Simulation summary

Task: estimate the PET-OMAD-S (machine-learned potential) result for a neutral platinum-site vacancy in LiMg2Pt (#225) (relative to the pure elements, supercell of 32 atoms).
Answer: defect formation enthalpy ΔHf 2.85 eV

Task: estimate the r2SCAN+rVV10 result for antimony incorporated on the selenium sublattice (next to 3 Ti) in TiMoS2Se2 (#156) (1/8 substitution) (remark: doubtful: it includes the strain energy of another functional's geometry).
Answer: substitution energy 1.79 eV

Q: What does LDA give for the (010) surface of CaHfPt2 (Amm2) (6.8 Å film)?
A: The density of electronic states g(E) within roughly 0.2 eV on either side of the Fermi level is 0.718 states/eV per atom.

Q: What does SevenNet-l3i5 (machine-learned potential) give for the (010) face of HfZrO4 (HZO) (#7) (5.0 Å thin film)?
A: The surface energy per unit area is 1.44 J/m².

Task: estimate the PBE result for a neutral P-on-In antisite (next to 3 As and 1 P) in In2AlP2As (P3m1) (24-atom cell, from the pure elements).
Answer: defect formation enthalpy ΔHf 1.80 eV

Q: What does HSE06@PBE give for a nanosheet of Mg4I5Br3?
A: The EA is 2.19 eV.

Q: What does MACE-MPA-0 (machine-learned potential) give for neutral gallium on the phosphorus site in Ga2Al2N2AsP (#3) (relative to the pure elements, supercell of 32 atoms) (remark: doubtful: it relaxed to a cell whose proportions differ from the given one's by over 8%)?
A: The defect formation enthalpy ΔHf is 0.59 eV.

Task: estimate the PBE+D3 result for the LaCuSb2(100) surface (#129) (4.4 Å thin film).
Answer: calculated energy gap 0.00 eV
Experimentally, bulk LaCuSb2 (P4/nmm) has a band gap of 0 eV (a metal, no gap).

Task: estimate the r2SCAN+rVV10 result for WMoSe4 (Pmma) (remark: doubtful).
Answer: conduction-band effective mass 0.66 m_0

Task: estimate the PBEsol result for the K2NiF4-type barium orthostannate(001) surface (6.6 Å thin film).
Answer: ionisation energy 3.67 eV

Q: What does PBEsol give for Li3AgPd2H4 (#38)?
A: The density of electronic states g(E) within roughly 0.4 eV on either side of the Fermi level is 0.109 states/eV per atom.

Q: What does LDA give for the NiAs-type chromium monotelluride(11-20) surface (#194) (4.0 Å thin film)?
A: The density of electronic states g(E) within roughly 0.4 eV on either side of the Fermi level is 0.909 states/eV per atom, the electron spin polarization in an energy window around EF is 8.51 % and the maximum local spin moment is 3.003 Bohr magnetons.

Q: What does PBEsol give for niobium incorporated on the tantalum sublattice in LiNbO3-type lithium tantalate (1/8 substitution)?
A: The cell length a is 5.142 angstrom, the lattice constant c is 13.78 angstrom, the mean distance between the dopant and its 6 nearest neighbours is 1.991 angstrom and the relative change in volume per atom is -0.033 %.

Task: estimate the r2SCAN result for RuNi (#123).
Answer: cell length a 2.577 angstrom, lattice constant c 3.638 angstrom, density 10.98 g/cm3, mean nearest-neighbour distance 2.575 angstrom and smallest interatomic separation 2.575 angstrom

Q: What does PBEsol give for Pt3Si2 (#63)?
A: The density is 14.31 g/cm3, the mean nearest-neighbour distance is 2.483 angstrom, the cell length a is 3.254 angstrom, the cell parameter along the b axis is 12.10 angstrom, the lattice constant c is 7.564 angstrom and the mean Si–neighbor distance (7 nearest neighbors) is 2.522 angstrom.

Q: What does PBEsol give for LuHf2Zr (#187)?
A: The compression modulus is 91 GPa.